First-principles data

When AlCoCu in No. 47 (on the lattice of CuRhAl) is calculated with DFT (LDA), the theoretical band gap is 0.00 eV.
When In3NAsSb in No. 156 is calculated with PW91, the theoretical band gap is 0.00 eV.
When GaSc4YN6 in No. 99 is calculated with DFT-HSE06, the theoretical band gap is 1.00 eV.
We ran PW91 on ordered AgIn0.5Ga0.5Se2 in No. 40 and found that its theoretical band gap is 0.00 eV. In the lab, AgIn0.5Ga0.5Se2 (alloy, I-42d) shows a band gap of 1.4 eV (optical transmission edge).
When TiBaO3 in No. 221 (on the lattice of SrTiO3) is calculated with DFT-HSE06, the theoretical band gap is 3.32 eV. In the lab, unstrained TiBaO3 (Pm-3m) shows a band gap of 3.41 eV (thermal gap from high-temperature equilibrium conductivity (above 600 C), conductivity minimum vs PO2).
When CoRhFe2 in No. 123 (+3.38% shear strain between [100] and [001]) is calculated with DFT-PBEsol, the theoretical band gap is 0.00 eV.
We ran PBE0@PBE on TaYO4 in No. 115 (at 8 GPa) and found that its theoretical band gap is 5.05 eV. Experiment gives TaYO4 (phase not stated) at ambient pressure an optical gap of 5.0 eV (luminescence excitation spectrum).
When ferroelectric orthorhombic HfO2 (-1.6% uniaxial strain along [010]) is calculated with rev-vdW-DF2, the theoretical band gap is 4.42 eV. In experiments on unstrained HfO2 (monoclinic, P21/c), the band gap is 5.7 eV.